Calculated properties

Q: What does PBEsol give for Au3Sn6BiSb2 [C2/m, no. 12] (-0.75% uniaxial strain along [001])?
A: The DOS within ~0.4 eV of E_F is 0.465 states/eV per atom.

Q: What does r²SCAN give for CoPt2Ni [P-1, no. 2]?
A: The DOS within ~0.4 eV of E_F is 0.655 states/eV per atom, the spin polarisation in the vicinity of the Fermi level is -46.49 % and the largest local spin magnetic moment μ_spin is 2.114 μB.

Task: estimate the PBEsol result for Ni2PdSn [I4/mmm, no. 139] (on the lattice of Ni2AuSn).
Answer: DOS within ~0.4 eV of E_F 0.843 states/eV per atom

Q: What does HSE06 give for PbSi2 [P2/m]?
A: The DOS within ~0.4 eV of E_F is 0.077 states/eV per atom.

Q: What does vdW-DF3-opt1 give for CrGe2 [Fmmm, no. 69]?
A: The DOS within ~0.4 eV of E_F is 0.362 states/eV per atom.

Q: What does LAK give for RuPt [P4/mmm]?
A: The DOS within ~0.4 eV of E_F is 1.377 states/eV per atom and the ΔE_mix vs. Fm-3m Pt and Fm-3m Ru is 2.062 meV per atom.

Task: estimate the LDA result for Ta2AgF12 [P-1, no. 2].
Answer: DOS within ~0.4 eV of E_F 0.219 states/eV per atom

Task: estimate the TASK result for V2Sn3S7Se3 [P3m1, no. 156].
Answer: DOS within ~0.4 eV of E_F 0.346 states/eV per atom, spin polarisation in the vicinity of the Fermi level 81.14 % and largest local spin magnetic moment μ_spin 1.764 μB

Q: What does r2SCAN+SOC give for CaRu2P2 [Fmmm, no. 69]?
A: The DOS within ~0.4 eV of E_F is 0.291 states/eV per atom.

Task: estimate the HSE06 result for Ti6Nb2VZn3 [Cmmm, no. 65] (-2.4% biaxial strain in the (001) plane).
Answer: DOS within ~0.4 eV of E_F 0.907 states/eV per atom, total energy per atom referenced to zero strain 8.407 meV per atom and mean in-plane stress σ_∥ (positive = tensile) -3.415 GPa

Q: What does PBEsol+SOC give for FePt2Ni [C2/m, no. 12]?
A: The DOS within ~0.4 eV of E_F is 1.108 states/eV per atom, the largest local spin magnetic moment μ_spin is 2.924 μB and the largest magnitude of the atomic orbital moment μ_L is 0.066 μB.

Q: What does PBEsol give for W3ZnCd2Al6 [Fmmm, no. 69] (remark: doubtful: it relaxed to a cell whose proportions differ from the given one's by over 8%)?
A: The DOS within ~0.4 eV of E_F is 0.170 states/eV per atom, the VRH shear modulus G is 93.71 GPa, the Young's modulus (Voigt–Reuss–Hill average) is 233.6 GPa, the highest Γ-point phonon frequency of the simulation cell is 373.1 cm-1, the energy of mixing ΔE_mix (reference states: WZnAl2 and WCdAl2, both in space group I4/mmm) is 10.11 meV per atom and the VRH Poisson's ratio is 0.246.

Task: estimate the r2SCAN+SOC result for Ag2In [Cmcm, no. 63].
Answer: DOS within ~0.4 eV of E_F 0.278 states/eV per atom

Task: estimate the r²SCAN result for Ta6CN5 [Amm2].
Answer: DOS within ~0.4 eV of E_F 0.125 states/eV per atom

Q: What does HISS give for HfTi4ZrN6 [P4/mmm, no. 123]?
A: The DOS within ~0.4 eV of E_F is 0.289 states/eV per atom.

Task: estimate the PBEsol result for NiWB2 [Pm, no. 6].
Answer: DOS within ~0.4 eV of E_F 0.377 states/eV per atom, highest Γ-point phonon frequency of the simulation cell 760.4 cm-1 and energy of mixing ΔE_mix (reference states: WB and NiB, both in space group Cmcm) 62.61 meV per atom

Task: estimate the r²SCAN result for VW [Pm-3m, no. 221].
Answer: DOS within ~0.4 eV of E_F 0.854 states/eV per atom

Experiment gives TiAlCo2 (Fm-3m) an ordered moment of 0.35 μB (for Co).
Q: What does LDA give for TiAlCo2 [P4/mmm]?
A: The DOS within ~0.4 eV of E_F is 0.780 states/eV per atom, the spin polarisation in the vicinity of the Fermi level is 6.82 % and the largest local spin magnetic moment μ_spin is 0.236 μB.

Q: What does vdW-DF-cx give for In6S2Se2Te5 [C2/m, no. 12] (on the lattice of Sb6S2Se2Te5)?
A: The DOS within ~0.4 eV of E_F is 0.304 states/eV per atom.

Task: estimate the HSE06 result for Lu2InSn3O6 [C2/m].
Answer: DOS within ~0.4 eV of E_F 0.112 states/eV per atom

Q: What does sX-LDA give for Ge2Te3 [P-31m, no. 162]?
A: The DOS within ~0.4 eV of E_F is 0.348 states/eV per atom.

Task: estimate the MS2 result for Sn4Ge7Si [P3m1, no. 156] (-2% biaxial strain in the (0001) plane).
Answer: DOS within ~0.4 eV of E_F 0.173 states/eV per atom

Q: What does r2SCAN+rVV10 give for Ta2MoCu6Al3 [Cmmm, no. 65]?
A: The DOS within ~0.4 eV of E_F is 0.387 states/eV per atom and the energy of mixing ΔE_mix (reference states: TaCu2Al and MoCu2Al, both in space group P4/mmm) is -21.29 meV per atom.

Q: What does r²SCAN give for Ta5Si [P2/m] (remark: doubtful)?
A: The DOS within ~0.4 eV of E_F is 0.726 states/eV per atom and the highest Γ-point phonon frequency of the simulation cell is 317.0 cm-1.